Simulation summary

According to PET-MAD-S 1.6 (machine-learned potential), ordered Mg5Al1.5In0.5 in Cm has a bulk modulus of 46 GPa.
According to r2SCAN+D3(BJ), bcc metallic lithium has a bulk modulus of 14 GPa. In the lab, Li (Im-3m) shows a bulk modulus of 11.6 GPa (experimental value quoted from Kittel's table).